Simulation summary

Crystal, Symmetry, Case, Functional, Result, measured
orthorhombic beryllium aluminum vanadium oxide BeAlVO4, Cmcm, -, r²SCAN+U, formation energy -2.90 eV/atom, -
tetragonal Co5O4(PO4), I-4m2, -, r2SCAN, largest atomic moment 2.59 μB, -
tetragonal calcium nickel germanide Ca4Ni3Ge12, P4mm, -, r2SCAN, net magnetic moment 0.00 μB/atom, -
rhombohedral potassium osmium fluoride KOsF6, R-3, -, HSE06, calculated band gap 3.80 eV, -
orthorhombic cobalt vanadium chloride CoV2Cl6, Pnn2, -, r²SCAN+U+rVV10, volume 21.0 Å³/atom, -
Sr2CoRuO6, I4/m, element: Co, PBEsol+U+V (U and V by linear response), largest moment of an atom by PBEsol+U+V 2.90 μB, -
tetragonal radium barium titanium sulfide RaBa2TiS5, I4/mcm, -, HSE06, calculated least direct gap 2.24 eV, -
orthorhombic chromium niobium oxide CrNbO4, Cmmm, -, r2SCAN, largest atomic moment 2.41 μB; magnetisation 0.00 T; lead of parallel spins over the best other order -5 meV per magnetic atom, -
monoclinic NaHF(BF4), Cc, -, r2SCAN, density 2.27 g/cm³; energy above competing phases 17 meV/atom; cohesive energy 4.53 eV/atom, -
Rb2MnICl3, I4mm, -, r²SCAN+U, density 3.34 g/cm³; energy above competing phases 7 meV/atom, -
tetragonal cerium iron oxide Ce3Fe2O9, P4/mmm, -, r2SCAN, largest atomic moment 3.47 μB; magnetisation 0.00 T; lead of parallel spins over the best other order -409 meV per magnetic atom, -
triclinic gadolinium yttrium scandium oxide GdY2ScO6, P-1, -, PBE, volume 14.5 Å³/atom, -
monoclinic SiO2, P21/c, -, r²SCAN+rVV10, net magnetic moment 0.00 μB/atom, -
β-Na2S2, -, -, HSE06, volume 22.3 Å³/atom, Na2S2 (R-3m): volume 26.23 Å³/atom (diffraction)
monoclinic lutetium selenide Lu2Se3, C2/m, -, optB86b-vdW, density 7.37 g/cm³, -
Li3AlN2, Pn-3m, -, r2SCAN, bulk modulus 133 GPa, -
tetragonal Tl2MnGeTe4, I-42m, -, r2SCAN, volume 32.2 Å³/atom, "volume 30.70 Å³/atom (175 K, diffraction)"
NaInF4, I41/amd, "ion: F, by: vacancy", the learned potential PET-MAD (on structures that it relaxed and DFT didn't), "migration barrier for F by vacancies, by a learned potential 0.03 eV; migration barrier for F by vacancies in all three directions, by a learned potential 0.12 eV", -
hexagonal intermetallic NaAu2Zn3, P6/mmm, -, r2SCAN, formation energy -0.27 eV/atom, -
chalcopyrite ZnGeAs2, I-42d, -, r²SCAN+rVV10, formation energy -0.21 eV/atom, formation enthalpy -73.2 kJ/mol
tetragonal Ag5(PO4)Se, P4/nmm, -, G0W0 from r²SCAN, least direct gap by G0W0 from r2SCAN 1.83 eV; excess of the least direct gap over the band gap by G0W0 from r2SCAN 0.30 eV, -
orthorhombic rubidium thallium platinum oxide RbTlPtO2, Imm2, -, HSE06, calculated least direct gap 1.73 eV; density 9.20 g/cm³, -
triclinic BaTaO2(OH)3, P1, -, r²SCAN+rVV10, density 6.22 g/cm³; cohesive energy 5.47 eV/atom, -
tetragonal KAg2SbS4, I-42m, -, HSEsol, calculated band gap 1.50 eV, -